{"compound": "hexagonal SiC (carborundum)", "space_group": "No. 187", "experiment": "SiC (R3m): volume = 10.35 Å³/atom (diffraction)", "method": "rev-vdW-DF2", "volume [Å³/atom]": 13.8}
{"compound": "GeSb2Te4 (GST-124)", "system": "2D slab, bilayer, 180° twist, Te above subsurface Te", "method": "r²SCAN", "remark": "doubtful", "electron affinity [eV]": 4.11}
{"compound": "tetragonal TiWO4 (titanium tungsten oxide)", "space_group": "No. 113", "system": "superlattice with 2/2 periodicity", "method": "PBE+D3(BJ)-ATM", "density of states within about 0.4 eV of the Fermi level [states/eV per atom]": 0.509}
{"compound": "tetragonal Ga3As2Sb", "space_group": "No. 119", "method": "GGA-PBE", "volume [Å³/atom]": 25.8}
{"compound": "monoclinic intermetallic Ir2Cu3Ni3", "space_group": "No. 13", "system": "superlattice with 2/2 periodicity", "method": "GGA-PBE", "density of states within about 0.4 eV of the Fermi level [states/eV per atom]": 1.194, "spin polarisation near the Fermi level [%]": -26.78, "largest spin moment on one atom [μB]": 0.488}
{"compound": "Ni2MnFe", "space_group": "P-6m2", "system": "1 + 1 superlattice", "method": "WC", "density of states within about 0.4 eV of the Fermi level [states/eV per atom]": 1.316, "spin polarisation near the Fermi level [%]": -9.18, "largest spin moment on one atom [μB]": 2.343}
{"compound": "CuAu-ordered GaInP2", "space_group": "P-4m2", "method": "PET-MAD-S 1.6 (machine-learned potential)", "volume [Å³/atom]": 22.9}
{"compound": "MnFe6Co", "space_group": "Amm2", "method": "SevenNet-l3i5 (machine-learned potential)", "volume [Å³/atom]": 11.4}
{"compound": "tetragonal intermetallic ScNbRuFe", "space_group": "No. 99", "method": "GGA-PBEsol", "formation energy [eV/atom]": -0.33}
{"compound": "In2Al4As4BiP", "space_group": "P3m1", "system": "1 + 1 superlattice", "method": "PET-OMat-S (machine-learned potential)", "bulk modulus [GPa]": 56}
{"compound": "WSeTe", "system": "2D slab", "method": "r²SCAN", "remark": "doubtful", "electron affinity [eV]": 3.88}
{"compound": "tetragonal Zn4TeSeS2", "space_group": "No. 115", "system": "superlattice with 2/2 periodicity", "method": "GGA-PBE", "mean electron effective mass [m_e]": 0.12}